Computed values

According to DFT (PBE), hcp Re in P63/mmc has a volume of 15.0 Å³ per atom. When it is measured, the volume is 14.71 Å³/atom (diffraction).
At the PET-OMAD-S (machine-learned potential) level, rock-salt rubidium chloride in Fm$\bar{3}$m, cubic (at 2 GPa) shows a volume of 31.8 Å³ per atom. When RbCl (Fm-3m) at ambient pressure is measured, the volume is 35.63 Å³/atom (diffraction).
According to DFT-LDA, IrRhCu2 in P3m1 has a volume of 12.6 Å³ per atom.
At the DFT (PBE) level, ordered Ga$_{0.5}$Al$_{0.5}$N in R3m, rhombohedral shows a volume of 11.3 Å³ per atom.